Simulation summary

| Formula | Symmetry | Case | Functional | Result | experiment |
|---|---|---|---|---|---|
| MgCaSi | Pnma, no. 62 | - | GGA-PBE | a 7.464 angstrom; lattice parameter b 4.442 angstrom; c lattice constant 8.295 angstrom; density ρ 2.233 g/cm3; mean nearest-neighbour distance 2.860 angstrom; shortest Si–neighbor distance in the first coordination shell 2.745 angstrom | a = 7.482, b = 4.432, c = 8.313 Å (on the paper's own axes) |
| Ni6Y3Si2 | Im-3m, no. 229 | -1.2% axial strain in the [111] direction | GGA-PBE | a 8.770 angstrom; density ρ 6.648 g/cm3; mean nearest-neighbour distance 2.506 angstrom; shortest Si–neighbor distance in the first coordination shell 2.391 angstrom; longest center-to-vertex distance in the Si coordination polyhedron 2.416 angstrom | - |
| ordered MoS1.25Se0.75 | Pm, no. 6 | Pm-type order, 50% pairs of dissimilar atoms | PBE+D3(BJ) | a 5.526 angstrom; lattice parameter b 3.195 angstrom; c lattice constant 12.39 angstrom; density ρ 5.928 g/cm3; mean nearest-neighbour distance 2.430 angstrom; angle β between the conventional lattice vectors a and c 90.44 deg | - |
| CrF3 | R-3c, no. 167 | biaxially strained by +3.6% in the (0001) plane | GGA-PBEsol | a 5.112 angstrom; c lattice constant 12.91 angstrom; density ρ 3.717 g/cm3; mean nearest-neighbour distance 1.909 angstrom; shortest F–neighbor distance in the first coordination shell 1.909 angstrom; longest center-to-vertex distance in the F coordination polyhedron 1.909 angstrom | unstrained CrF3 (R-3c): a = 4.986, c = 13.214 Å (time-of-flight neutron powder diffraction); unstrained CrF3 (rhombohedral, R-3c): density = 3.78 g/cm³ (specific gravity) |